Calculated properties

Within r²SCAN, B11 TiAg (+1.6% [110] uniaxial strain) is found to have a lattice parameter a of 2.911 angstrom, a cell parameter along the c axis of 8.118 angstrom, a ρ of 7.523 g/cc, a mean nearest-neighbour (NN) spacing of 2.835 angstrom, a distance from titanium to the closest atom in its first coordination shell of 2.773 angstrom and a distance from titanium to the furthest atom in its first coordination sphere of 2.946 angstrom. Experimentally, unstrained TiAg (P4/nmm) has a = 2.903 Å. tetragonal MnCu₂Zn [#123] was studied in MACE-MPA-0 (machine-learned potential) (remark: doubtful: it relaxed to a cell whose proportions differ from the given one's by over 8%), where its V/N equals 13.2 A^3/atom.